Within HSE06, RhTa5 [Cmmm, orthorhombic] (+1% uniaxial strain along [100]) is found to have a volume per atom of 17.2 Å³/atom.
Ga2Al4AsBi5 [P3m1, trigonal] was studied in MACE-MPA-0 (machine-learned potential), where its volume per atom equals 31.3 Å³/atom.
Within r2SCAN, Mg2GdAg [I4/mmm] (at 4.5 GPa) is found to have a volume per atom of 20.3 Å³/atom.
Within HISS, AgHF2 [P6_3/mmc, hexagonal] is found to have a volume per atom of 14.4 Å³/atom.
Within LDA, SeTe [C2/m] (remark: doubtful: it relaxed to a cell whose proportions differ from the given one's by over 8%) is found to have a volume per atom of 28.8 Å³/atom.
Within PET-MAD-S 1.6 (machine-learned potential), Cd4Te3Se [P-43m, cubic] is found to have a volume per atom of 33.6 Å³/atom.
Within r2SCAN, MgLa2ZrO6 [R-3] (+1% biaxial strain in the (0001) plane) is found to have a volume per atom of 13.3 Å³/atom.
Within r2SCAN, ZrPd2Cu [I4/mmm] is found to have a volume per atom of 15.5 Å³/atom.
Within Stillinger-Weber (force field), Hg4SSeTe2 [Ama2, orthorhombic] is found to have a volume per atom of 29.9 Å³/atom.
C8H18N4O6 [P2_1/c, monoclinic] was studied in r2SCAN+rVV10, where its volume per atom equals 8.0 Å³/atom. In experiments on it, the volume is 8.67 Å³/atom (100 K, diffraction).
Within Tersoff (force field), Si5C [P2/m, monoclinic] (-2.25% biaxial strain in the (001) plane) is found to have a volume per atom of 15.6 Å³/atom.
RbNbBr3 [P63/mmc] was studied in PBEsol, where its volume per atom equals 29.0 Å³/atom.
Ag2MgGeSe4 [I-42m, tetragonal] was studied in PBEsol, where its volume per atom equals 25.3 Å³/atom.
Within PBEsol, IrCu2Ni [I4/mmm] (-2.4% biaxial strain in the (100) plane) is found to have a volume per atom of 11.8 Å³/atom.
Within PBEsol, epsilon-Fe is found to have a volume per atom of 9.8 Å³/atom. In experiments on Fe (Im-3m), the volume is 11.78 Å³/atom (298 K, diffraction).
Zn4Cd2S5Te [P3, trigonal] (-1.5% biaxial strain in the (0001) plane) was studied in Stillinger-Weber (force field), where its volume per atom equals 22.4 Å³/atom.
NiCoFe2Mn [Fmm2, orthorhombic] (+2% uniaxial strain along [010]) was studied in PBEsol, where its volume per atom equals 10.7 Å³/atom.
Ta2C [I4/mcm, tetragonal] was studied in MACE-MPA-0 (machine-learned potential), where its volume per atom equals 13.0 Å³/atom. In the lab, Ta2C (P-3m1) shows a volume of 13.77 Å³/atom (293 K, diffraction).
Within r2SCAN, BiO2 [C2/c] is found to have a volume per atom of 14.3 Å³/atom. In experiments on it, the volume is 13.98 Å³/atom (diffraction).
Within SevenNet-l3i5 (machine-learned potential), Ga2B3N3P2 [I-4m2, tetragonal] is found to have a volume per atom of 9.9 Å³/atom.
InMnF6 [R-3m, rhombohedral] was studied in HISS, where its volume per atom equals 12.0 Å³/atom.
PtSn2S6 [C2/m, monoclinic] (-0.5% biaxial strain in the (001) plane) was studied in optPBE-vdW, where its volume per atom equals 22.7 Å³/atom.
gamma-CuI [F-43m] was studied in r2SCAN+rVV10, where its volume per atom equals 26.8 Å³/atom. When it is measured, the volume is 27.74 Å³/atom (diffraction).
HgPb5S6 [C2/m, monoclinic] (+1.6% biaxial strain in the (001) plane) was studied in r2SCAN, where its volume per atom equals 26.2 Å³/atom.
ThCr2Si2-type Fe2NpGe2 was studied in SevenNet-l3i5 (machine-learned potential), where its volume per atom equals 15.5 Å³/atom.
Within PBEsol, Cu2BaO2 [I4_1/amd, tetragonal] (+2% uniaxial strain along [001]) is found to have a volume per atom of 16.2 Å³/atom. Measurements on unstrained Cu2BaO2 (I41/amd) find a volume of 16.48 Å³/atom (diffraction).
Within PET-OMat-S (machine-learned potential), CrPt5As [P4/mmm] is found to have a volume per atom of 16.0 Å³/atom.
IrAgCu2Al4 [P3m1] was studied in PBEsol, where its volume per atom equals 14.9 Å³/atom.
Within PBEsol, Ir3Co [Pm-3m, cubic] (+1.2% biaxial strain in the (001) plane) is found to have a volume per atom of 13.3 Å³/atom.
Within r2SCAN, Bi4Sc5S [Immm, orthorhombic] is found to have a volume per atom of 25.3 Å³/atom.
Within optB88-vdW, Ge2STe [R3m, rhombohedral] (-1.5% biaxial strain in the (0001) plane) is found to have a volume per atom of 25.5 Å³/atom.
HgInLaTe3 [Cmcm, orthorhombic] was studied in r2SCAN, where its volume per atom equals 34.9 Å³/atom.